Simulation summary

Compound  Symmetry  Case  Theory  Remark  Result  observed
TiVSi4  F222  (110) surface, 8.1 Å film  PBEsol  -  E_surf 2.64 J m-2  -
TeCrO6  Pm  sheet, 2 layers  PBE  doubtful  electron affinity (EA) 6.97 eV  -
InGaAlAs3  Imm2  (010) surface, 10.4 Å film  PBE  -  E_surf 0.57 J m-2  -
lithium scandium indium oxide (Li2ScInO4)  I-4m2  (100) slab, 6.4 Å film  PBEsol  -  E_surf 0.87 J m-2  -
ordered SrClBr0.5I0.5(11-20) slab  R3m  4.8 Å film  PBE+D3  -  calculated VBM–CBM gap 4.09 eV  -
ordered Hf0.5Zr0.5SiO4  I-4m2  neutral vacancy on the oxygen sublattice (site 1 of 2), 36-atom cell  PBE  -  average outward displacement of the defect's nearest neighbors -0.222 Å; maximum host-atom displacement Δr_max 0.231 Å  -
antimony(III) sulfide  R-3m  sheet, 3 layers  PBEsol+D3(BJ)  -  ionization potential (IP) 5.55 eV  -
Al3AsSb2  P-4m2  -  HSE06  -  calculated widest gap in the density of states around EF 1.418 eV; calculated E_LUMO − E_HOMO 1.418 eV  -
intermetallic Pt3Hg(111) slab  Pm-3m  9.3 Å film  r2SCAN+rVV10  -  average DOS within approximately ±0.2 eV of the Fermi level 1.019 states/eV per atom  -
hexagonal La2O2S  P-3m1  neutral O interstitial, 30-atom cell, from the pure elements  PBEsol  -  defect formation enthalpy ΔHf -0.59 eV  -
chalcopyrite MgSnAs2(110) slab  -  6.5 Å film  PBE+D3  doubtful: it includes the strain energy of another functional's geometry  E_surf 0.76 J m-2  -
GaAl2NAs2(100) slab  Imm2  3.8 Å film  r2SCAN+D3(BJ)  doubtful: it includes the strain energy of another functional's geometry  E_surf 0.67 J m-2  -
intermetallic Fe4Co  R-3m  manganese-for-cobalt substitution, 14.3% Mn  PBE  -  a-axis length 4.022 Å; cell length c 12.32 Å; average nearest-neighbor distance at the 8-coordinate dopant site 2.448 Å; volumetric strain based on volume per atom -0.520 %  -
Cd2P3I  C2/c  -  PBEsol  -  mean atomic volume 23.4 Å3/atom  Cd2P3I (Cc): volume = 23.74 Å³/atom (diffraction)
cubic Laves phase HfZn2  -  copper-for-zinc substitution, 6.25% Cu  PBEsol  -  average DOS within approximately ±0.4 eV of the Fermi level 0.922 states/eV per atom  -
ordered Mg0.8Zn0.2O  R-3m  nitrogen-for-oxygen substitution (site 3 of 3), 1 in 20  LDA  doubtful: it includes the strain energy of another functional's geometry  energy of substitution 4.94 eV  -
baddeleyite-type TiO2  P21/c  -  SevenNet-l3i5 (machine-learned potential)  -  mean atomic volume 9.9 Å3/atom  volume = 8.68 Å³/atom (diffraction)
ordered Hf0.5Zr2.5CN2  Pm  -  PET-OMat-S (machine-learned potential)  -  formation energy per atom -1.57 eV per atom  -
beta-tungsten diphosphide(010) slab  -  5.6 Å film  PBEsol  -  average DOS within approximately ±0.2 eV of the Fermi level 0.814 states/eV per atom  -
fcc elemental iron(001) slab  -  5.2 Å film  MEAM (force field)  not the ground state  E_surf 2.36 J m-2  Fe (fcc, Fm-3m): mean surface energy = 2.2 J/m²
intermetallic RhCuAl4(100) slab  I422  12.0 Å film  revPBE  -  calculated VBM–CBM gap 0.00 eV  -
Ga3P2As  P3m1  (11-20) surface, 5.8 Å film  PBEsol  -  E_surf 0.84 J m-2  -
scandium aluminum nitride (Sc2AlN3)  Cmc21  (100) slab, 16.0 Å film  PBE  doubtful: it includes the strain energy of another functional's geometry  E_surf 1.40 J m-2  -
lithium platinum sulfide (LiPt2S3)  R-3m  cobalt-for-platinum substitution (4-fold site), 12.5% Co  PBEsol  -  total spin moment ms of the cell 1 μB; maximum local spin moment 0.917 μB  -
HfSnS2Se2  -  sheet  PBE  -  a-axis length 3.727 Å; unit-cell edge length b 6.581 Å; nearest-neighbor distance averaged over all atoms 2.607 Å; separation of the outermost nuclei along the surface normal 3.219 Å; mean bond length at the Hf site for 6-fold coordination 2.639 Å  -
BaSrCuWO6  I-4  -  PBEsol  doubtful: the average over energy may be far from the value at the Fermi level itself, and can even change the other way  average DOS within approximately ±0.4 eV of the Fermi level 0.158 states/eV per atom; spin polarization ratio near the Fermi energy -10.78 %  -
gallium(III) nitride  -  (001) film, about 8 Å thick  PBE  -  calculated direct gap Eg,dir 1.945 eV  -
skippenite (Bi2Se2Te)  R-3m  sheet, 3 layers  r2SCAN+rVV10  -  electron affinity (EA) 4.78 eV  -
strontium calcium silicide (SrCaSi)  Pnma  -  PET-OMAD-S (machine-learned potential)  -  mean atomic volume 29.2 Å3/atom  volume = 30.63 Å³/atom (diffraction)
ordered GeS0.5Se0.5  Pmc21  sheet, 2 layers  rev-vdW-DF2  doubtful  ionization potential (IP) 4.77 eV  GeS0.5Se0.5 (alloy, Pnma): ionisation energy = 5.6 eV (XPS)
WSSe  P3m1  P substituting for Se (site 1 of 4), 1 in 12  AM05  doubtful: it includes the strain energy of another functional's geometry  energy of substitution 1.18 eV  -
ordered Sn0.75Si0.25O2  Cmmm  neutral hydrogen at an interstitial site, 24-atom cell, from the pure elements  LDA  -  defect formation enthalpy ΔHf 0.24 eV  -